r²SCAN+rVV10 gives Sn5Ge3O8 (Imm2) (+1.5% biaxial strain in the (001) plane) an atomic volume of 16.2 Å³ per atom.
PBE+U predicts that NiVAlO4 (Imma, orthorhombic) has an atomic volume of 10.4 Å³ per atom.
PET-MAD-S 1.6 (machine-learned potential) predicts that orthorhombic lanthanum dititanate (Cmc21, orthorhombic) (+2% (001) biaxial strain) has an atomic volume of 12.9 Å³ per atom. When unstrained La2Ti2O7 (P21) is measured, the volume is 12.65 Å³/atom (diffraction).
WC gives SnSb (P4/mmm) (+1.5% uniaxial strain along [110]) an atomic volume of 28.9 Å³ per atom. When unstrained SnSb (Fm-3m) is measured, the volume is 28.79 Å³/atom (diffraction).
PBE predicts that Fe2CoMn (Imm2, orthorhombic) (remark: doubtful) has an atomic volume of 10.3 Å³ per atom.
PBEsol gives In2NP (Pmc21) (+2% uniaxial strain along [100]) an atomic volume of 20.1 Å³ per atom.
r2SCAN predicts that Ta3CN2 (Amm2, orthorhombic) has an atomic volume of 11.7 Å³ per atom.
r2SCAN gives CaAlMn2Bi4 (Pmm2, orthorhombic) an atomic volume of 27.3 Å³ per atom.